Calculated properties

When MnPd2PtO6 (No. 65) ((001) biaxial strain, ε = +1.5%) is calculated with r2SCAN meta-GGA, the average volume per atom is 11.3 Å^3/atom.
When Sc2S (No. 129) is calculated with vdW-DF2, the average volume per atom is 21.5 Å^3/atom.
When OsHBr6 (No. 12) (at 2 GPa) is calculated with rVV10, the average volume per atom is 24.3 Å^3/atom.
We ran N12 on Ta5NbN6 (No. 174) and found that its average volume per atom is 11.1 Å^3/atom.
We ran PBEsol+D3 on Sn7Ge3PbSi (No. 156) (at 4.5 GPa) and found that its average volume per atom is 28.1 Å^3/atom.
When HfZr2TiN4 (Cmmm) is calculated with HSE06 hybrid DFT, the average volume per atom is 11.2 Å^3/atom.
When NaLa2RuO6 (No. 12) is calculated with SevenNet-l3i5 (machine-learned potential) (remark: not the ground state), the average volume per atom is 13.7 Å^3/atom. Measurements on NaLa2RuO6 (P21/c) find a volume of 13.24 Å³/atom (diffraction).
When La4YSi2O12 (Cm) is calculated with SevenNet-0 (machine-learned potential), the average volume per atom is 14.1 Å^3/atom.
We ran HSE06 hybrid DFT on A15 Ti3Au and found that its average volume per atom is 16.3 Å^3/atom. Experiment gives it a volume of 16.54 Å³/atom (diffraction).
When hexagonal LiIO3 (at 10 GPa) is calculated with r2SCAN meta-GGA, the average volume per atom is 11.1 Å^3/atom. Experiment gives LiIO3 (P63) at ambient pressure a volume of 13.44 Å³/atom (diffraction).
We ran OFR2 on MgCN2 (P63/mmc) and found that its average volume per atom is 10.7 Å^3/atom.
When La6Cu2SiGeSe14 (P3) is calculated with PET-MAD-S 1.6 (machine-learned potential), the average volume per atom is 25.8 Å^3/atom.
When ordered CdS0.4Te0.6 (No. 44) is calculated with PBEsol+D3, the average volume per atom is 29.3 Å^3/atom.
When Ba2Ga3Si (No. 187) is calculated with r2SCAN+SOC, the average volume per atom is 27.8 Å^3/atom.
We ran r2SCAN-L on In7N3Sb4 (No. 146) (at 6 GPa) and found that its average volume per atom is 23.0 Å^3/atom.
We ran vdW-DF-C09 on ScAu3Al2 (No. 123) and found that its average volume per atom is 16.9 Å^3/atom.